Crystal & Space group & experiment & Method & Volume [Å³ per atom] \\
\hline
BaS3 & P-421m & BaS3 (P21212): volume = 24.16 Å³/atom (diffraction) & SCAN & 25.2 \\
lithium gallate & I4$_{1}$/amd & LiGaO2 (Pna21): volume = 10.75 Å³/atom (diffraction) & r²SCAN+rVV10 & 8.6 \\